Simulation summary

Formula  Symmetry  System  Functional  Remark  Result  measured
strontium tin oxide (SrSnO<sub>3</sub>)  Imma, #74  -  DD-PBE0  -  computed band gap 4.00 eV  SrSnO3 (Pnma): band gap 4.0 eV (approximate value)
intermetallic HfFe<sub>2</sub>Pd<sub>9</sub>  P4/mmm, #123  -1% biaxial strain in the (110) plane  PBEsol+DMFT  -  largest lasting moment of a d shell in the paramagnet 2.996 μB; largest instantaneous moment of a d shell 3.107 μB  -
Ba2PH  P4/nmm  -  evGW0@r²SCAN  -  computed band gap 1.44 eV  -
barium aluminum oxide (Ba<sub>3</sub>Al<sub>2</sub>O<sub>6</sub>)  I4/mmm, #139  -  DFT-r2SCAN  -  electron effective mass 1.04 electron masses  -
intermetallic RbCd<sub>4</sub>Bi<sub>3</sub>  P4/mmm, #123  -  DFT-r2SCAN  -  density 7.227 g/cm³; mean distance to the nearest neighbour 3.113 Å; lattice constant a 4.826 Å; lattice constant c 11.46 Å; mean distance from the Cd site to its 9 nearest neighbours 3.295 Å  -
SrNiPdSi  R3m  -  SevenNet-l3i5 (machine-learned potential)  -  elastic constant C44 19.40 GPa; Poisson's ratio (Hill average) 0.329; longitudinal speed of sound in a polycrystal 4.360 km/s; transverse speed of sound in a polycrystal 2.201 km/s; elastic Debye temperature 270.2 K  -
Sc<sub>2</sub>SbTe  Pmmn, #59  -  PET-OMAD-S (machine-learned potential)  -  formation energy -1.15 eV per atom  -
Sc3FeO6  Cmc21  spins alternating (001) planes  DFT-r2SCAN  -  magnetic moment 0.00 μB per atom  -
TaW2ReS8  Cm  +1% uniaxial strain along [001]  r²SCAN+D3(BJ)  -  density of states within about 0.4 eV of the Fermi level 0.330 states/eV per atom; energy relative to the unstrained cell 1.154 meV/atom; uniaxial stress, positive in tension 2.023 GPa  -
Fr2NiH4  I4/mmm  at 4.5 GPa  DD-RSH-CAM  -  computed smallest direct gap 4.419 eV; median energy of the optical transitions 11.64 eV  -
fcc Au  -  -2.4% uniaxial strain along [110]  r²SCAN+D3(BJ)  -  computed band gap 0.00 eV  unstrained Au (Fm-3m): band gap 0 eV (a metal, no gap)
CrAl  Pm-3m  -  DFT-PBEsol  not the ground state  magnetic moment 1.31 μB per atom  -
rhodium bismuth selenide (RhBiSe)  P2<sub>1</sub>3, #198  at 1.5 GPa  DFT-r2SCAN  -  median energy of the optical transitions 2.084 eV  -
CaFe7O12  Im-3  -  DFT-r2SCAN  not the ground state; doubtful  reflectance at 589 nm 16.18 %; refractive index at 589 nm 1.987; extinction coefficient at 589 nm 0.748; refractive index at 193 nm 1.627; extinction coefficient at 193 nm 1.164  -
Hf<sub>3</sub>GeO<sub>8</sub>  Cmmm, #65  -  DFT-PBEsol  -  volume 10.3 Å³ per atom  -
ZrTi2Se6  C2/m  +2% biaxial strain in the (001) plane  DFT (LDA)  -  density of states within about 0.2 eV of the Fermi level 0.237 states/eV per atom  -
FeIrPt6  I4/mmm  -  DFT-PBEsol  -  formation energy -0.09 eV per atom  -
ordered Mg<sub>1.5</sub>Zn<sub>0.5</sub>Au  Cmmm, #65  -2% uniaxial strain along [010]  SevenNet-l3i5 (machine-learned potential)  -  volume 18.0 Å³ per atom  -
A-type Y2O3  P-3m1  -  DFT-r2SCAN  -  volume 13.5 Å³ per atom  Y2O3 (Ia-3): volume 14.91 Å³/atom (diffraction)
LiCd<sub>2</sub>GaSe<sub>3</sub>S  Cm, #8  Cm order with 50% unlike pairs  DFT-HSE06  -  volume 25.2 Å³ per atom  -
Cd6S5Se  R3m  -  HLE16  -  hole mass (harmonic mean over directions) 0.707 m_e  -
intermetallic Mg<sub>4</sub>Ta<sub>2</sub>Ni<sub>3</sub>Pd<sub>3</sub>  P4/mmm, #123  on the lattice of Mg4Ta2Pd3Pt3  DFT-PBEsol  -  density of states within about 0.4 eV of the Fermi level 0.592 states/eV per atom  -
beryllium oxide (BeO)  P4<sub>2</sub>/mnm, #136  +0.5% biaxial strain in the (001) plane  PET-OMAD-S+D3(BJ) (machine-learned potential)  -  volume 7.1 Å³ per atom  unstrained BeO (P42/mnm): volume 6.97 Å³/atom (diffraction)
cubic CaSiO<sub>3</sub> perovskite  -  -  DFT-r2SCAN  -  volume 9.1 Å³ per atom  CaSiO3 (P-1): volume 13.36 Å³/atom (diffraction)